Na3 O4 Pu1 (Fmmm)
functional: r²SCAN
largest local spin magnetic moment μ_spin: 2.690 μ_B

Cu1 F6 Ni1 Sr1(100) surface (C2), film 10.8 angstroms in thickness
functional: PBEsol
largest local spin magnetic moment μ_spin: 1.703 μ_B

F6 Sn1 Sr1 (R-3), neutral vacant F site (Va_F), simulation box of 32 atoms
functional: r2SCAN+rVV10
remark: doubtful: differences from other cells or methods may come from unequal k-meshes, smearings or other settings
largest local spin magnetic moment μ_spin: 0.155 μ_B

Cd2 Cu1 Mg1 O4 (Cmmm)
functional: SCAN0
largest local spin magnetic moment μ_spin: 0.752 μ_B

Cr1 H6 Rb3 (Fm-3m), Sr dopant on a Rb site (Sr_Rb) (12-fold site), sublattice concentration 1/12
functional: PBEsol
largest local spin magnetic moment μ_spin: 2.105 μ_B

MnTiVSe4 (P1)
functional: r²SCAN
largest local spin magnetic moment μ_spin: 4.344 μ_B

Ba1 O8 Ru1 V2 (P-3m1)
functional: HSE06
largest local spin magnetic moment μ_spin: 1.493 μ_B

Ca2 Fe1 La1 O6 (R-3)
functional: r²SCAN
remark: not the ground state
largest local spin magnetic moment μ_spin: 2.563 μ_B

O3 Ti1 V1 (R32)
functional: TM
largest local spin magnetic moment μ_spin: 1.891 μ_B

Ba3 Ir1 O6 (C2/m)
functional: PBEsol
largest local spin magnetic moment μ_spin: 1.489 μ_B

Co2 Ni1 Rb2 S4 (Fmmm)
functional: vdW-DF2
largest local spin magnetic moment μ_spin: 0.896 μ_B

rhombohedral BiFeO3 (R3c)
functional: LDA
largest local spin magnetic moment μ_spin: 3.453 μ_B
experiment: ordered moment 3.8 μB (for Fe, approximate)

F5 Mn1 Sr1 (C2/c)
functional: AK13
remark: not the ground state
largest local spin magnetic moment μ_spin: 3.828 μ_B

Mg1 O8 Ta2 Zr1 (P2), F dopant on an O site (F_O) (site 2 of 4), sublattice concentration 1/16
functional: HSE06
remark: doubtful: differences from other cells or methods may come from unequal k-meshes, smearings or other settings
largest local spin magnetic moment μ_spin: 0.318 μ_B

F6 Ni2 Sr1(11-20) surface (P-31m), film 10.4 angstroms in thickness
functional: optPBE-vdW
largest local spin magnetic moment μ_spin: 1.684 μ_B

Cu1 F3 (C2/m), 2D slab, 1L nanosheet
functional: HSE06+D3
largest local spin magnetic moment μ_spin: 1.190 μ_B

Pd2 S4 U1 (C2/c)
functional: mBEEF
largest local spin magnetic moment μ_spin: 2.073 μ_B

Hf1 O4 V1, film with its surfaces parallel to the (001) planes, ~10 Å thick ({110} of the parent tetragonal lattice), outermost O replaced by Se
functional: HSE06
largest local spin magnetic moment μ_spin: 1.593 μ_B

Pd1 Se3 Sn1 (C2/m), neutral vacant Sn site (Va_Sn), simulation box of 30 atoms
functional: r²SCAN
largest local spin magnetic moment μ_spin: 0.478 μ_B

N2 V1 Y1(11-20) surface (P63/mmc), film 7.7 angstroms in thickness
functional: HSE06
remark: doubtful
largest local spin magnetic moment μ_spin: 1.145 μ_B

Fe2HfF8 (I-42m), (110) surface, 7.0 Å film
functional: r²SCAN
largest local spin magnetic moment μ_spin: 3.536 μ_B

YNiF5 (C2/c), (110) surface, 10.1 Å film
functional: BEEF-vdW
remark: not the ground state
largest local spin magnetic moment μ_spin: 1.707 μ_B

Al2 Co1 S4 (I41/amd)
functional: LDA
remark: not the ground state
largest local spin magnetic moment μ_spin: 2.105 μ_B

Au8 Co1(100) surface (I4/mmm), film 17.4 angstroms in thickness
functional: r2SCAN+rVV10
remark: not the ground state
largest local spin magnetic moment μ_spin: 2.337 μ_B

Ba2 O4 V1 (P21/c), Br dopant on an O site (Br_O) (site 4 of 4), sublattice concentration 1/16
functional: PBEsol
remark: doubtful: two programs disagree under PBEsol
largest local spin magnetic moment μ_spin: 1.168 μ_B

InMnF3 (Ama2), (100) surface, 6.1 Å film
functional: r2SCAN+rVV10
remark: not the ground state
largest local spin magnetic moment μ_spin: 4.264 μ_B

CsVMo2O8 (P-3m1), (10-10) surface, 4.9 Å film
functional: r²SCAN
largest local spin magnetic moment μ_spin: 0.354 μ_B

HfTi2O6 (P1), neutral O vacancy (site 1 of 6), 36-atom cell
functional: r²SCAN
largest local spin magnetic moment μ_spin: 0.491 μ_B

grattarolaite (Fe3PO7)
functional: WC
remark: not the ground state
largest local spin magnetic moment μ_spin: 3.984 μ_B
experiment: ordered moment 4.3 μB (rhombohedral, non-centrosymmetric, powder, for Fe)

Ca1 Cu3 Ge3 O12 Si1 (R-3)
functional: GAM
largest local spin magnetic moment μ_spin: 0.541 μ_B
energy of mixing ΔE_mix (reference states: CaCu3Ge4O12 and CaCu3Si4O12, both in space group Im-3): 5.955 meV/atom

Cd4MnSe4Te (I-4)
functional: PBEsol
largest local spin magnetic moment μ_spin: 4.220 μ_B

Na1 Nd1 Se2(11-20) surface (R-3m), film 8.4 angstroms in thickness
functional: PBEsol
largest local spin magnetic moment μ_spin: 3.117 μ_B